Computed values

BiSbO$_2$Te$_2$ in Cmmm, under 3 GPa
functional: GGA-PBE
computed band gap: 0.00 eV

GeSiN$_2$O in Cm, ε_[010] = +2%, uniaxial
functional: GGA-PBE
computed band gap: 3.28 eV

HfTi3 in P-6m2
functional: r²SCAN
computed band gap: 0.00 eV

Nb2Si3C5 in R3m, at 6 GPa
functional: GGA-PBEsol
computed band gap: 0.00 eV

Y2CuGa8 in P4/mmm, +1% uniaxial strain along [100], other dimensions held
functional: GGA-PBE
computed band gap: 0.00 eV

Cd$_2$HgSeTe$_2$ in P3m1, +0.75% (0001) biaxial strain
functional: r²SCAN
remark: doubtful: the gap is so narrow that the bands may be crossed or inverted
computed band gap: 0.10 eV

Al2AsSb in R3m, +2% biaxial strain in the (11-20) plane
functional: GGA-PBE
remark: doubtful: the gap is so narrow that the bands may be crossed or inverted
computed band gap: 0.12 eV

ordered Ge$_{0.125}$Si$_{0.875}$ in Cm, starting from the monoclinic Cm structure
functional: GGA-PBE
computed band gap: 0.55 eV

AgInAu$_2$Sn in P3m1
functional: DFT-LDA
computed band gap: 0.00 eV

ordered In$_{0.4}$Ga$_{0.6}$P in R3m
functional: r²SCAN
computed band gap: 1.23 eV
measured: In0.4Ga0.6P (alloy, F-43m): band gap 1.85 eV (approximate; 30-35 nm film made by In ion implantation of GaP(111) and annealing)

LiAlHf$_2$O$_6$ in Pmm2
functional: LAK
computed band gap: 2.86 eV

CuNiAl in Pmmm
functional: r²SCAN
computed band gap: 0.00 eV

Ti$_3$SiO$_8$ in C2/m, +2% (001) biaxial strain
functional: HSEsol
computed band gap: 2.81 eV

NaLaHf$_2$O$_6$ in Amm2
functional: MS2
computed band gap: 3.97 eV

wurtzite InP in P63mc
functional: PBE0
computed band gap: 2.18 eV
measured: InP (P63mc): band gap 1.42 eV (nanostructure, 300 K, photoluminescence)

AgCu$_2$Al$_3$ in Fmm2, +1.6% (001) biaxial strain
functional: DFT-LDA
computed band gap: 0.00 eV

NaVO2 in R-3m, +1.5% biaxial strain in the (001) plane
functional: PBE+U
remark: not the ground state
computed band gap: 0.00 eV

CrWVO$_6$ in P$\bar{4}$2$_1$m, +1.2% (001) biaxial strain
functional: GGA-PBEsol
computed band gap: 0.00 eV

Ge4SSe3 in Pm
functional: HSE06@PBE
remark: doubtful: the step to a band edge, which was taken from another method's bands, may not hold here
computed band gap: 1.31 eV
measured: GeS0.25Se0.75 (alloy, Pnma): band gap 1.27 eV (nanostructure, diffuse reflectance)

ScSi$_2$NbTe$_8$ in Cm, uniaxial [010] strain of -2.25%, laterally clamped
functional: AM05
computed band gap: 0.00 eV

In$_2$AlP$_2$As in I$\bar{4}$m2
functional: PBE0@PBE
computed band gap: 2.23 eV

Li$_{16}$Ta$_2$P$_8$O in R$\bar{3}$
functional: HSE06@PBE
computed band gap: 2.49 eV

Ga2AlSb3 in Imm2
functional: GGA-PBEsol
computed band gap: 0.46 eV

B2 CoAl in Pm-3m, -0.5% biaxial strain in the (110) plane
functional: GGA-PBE
computed band gap: 0.00 eV
measured: unstrained CoAl (Pm-3m): band gap 0 eV (metallic, no gap)

In$_4$Ga$_4$SSe$_7$ in Pm, uniaxial [010] strain of +2.4%, laterally clamped
functional: HSE06@PBE
computed band gap: 0.99 eV

zinc selenite (ZnSeO$_3$) in Pbca, ε_[100] = +1.5%, uniaxial
functional: GGA-PBEsol
remark: doubtful: the k-points may have missed a band edge, or a crossing of bands
computed band gap: 4.07 eV

TaTiRu$_3$Co$_3$ in P4mm, (001) biaxial strain, ε$_∥$ = -3%, ε$_⊥$ = 0
functional: GGA-PBEsol
computed band gap: 0.00 eV

TiBiAl2O6 in R3, +4.5% shear strain between [11-20] and [1-100]
functional: GGA-PBEsol
remark: doubtful: the gap is so narrow that the bands may be crossed or inverted
computed band gap: 0.06 eV

cubic sodium tantalate in Pm$\bar{3}$m
functional: HSE06@PBE
computed band gap: 4.14 eV
measured: NaTaO3 (perovskite, Pnma): band gap 4.0 eV (powder, diffuse reflectance)

Ga3Al3AsP5 in P1
functional: HSE06@PBE
computed band gap: 2.23 eV

ordered MoSe$_{0.5}$Te$_{1.5}$ in P3m1
functional: LDA (VWN)
computed band gap: 0.55 eV

ordered In$_{0.25}$Ga$_{0.75}$Sb in P$\bar{4}$3m, -0.75% (111) biaxial strain
functional: optB88-vdW
computed band gap: 0.00 eV
measured: unstrained In0.25Ga0.75Sb (alloy, F-43m): band gap 0.5 eV (polycrystal, 300 K, electrical and optical)